DFT results

## PtAs2 (Pa-3)
PET-OMAD-S (machine-learned potential) results
ΔHf: -0.52 eV/atom
experimental value: formation enthalpy = -176 kJ/mol (give or take 0.051, at 298 K, from decomposition pressures by torsion effusion)

## Ti3NiPd2Ge3 (Amm2)
HSE06 results
bulk modulus B: 169 GPa

## gamma-InSe, -1.6% uniaxial strain along [11-20]
r2SCAN+D3(BJ) results
total energy per atom referenced to zero strain: 1.496 meV/atom
uniaxial stress σ (positive in tension): -1.004 GPa

## L12 TiPd3, +2% biaxial strain in the (001) plane
r²SCAN results
theoretical energy band gap: 0.00 eV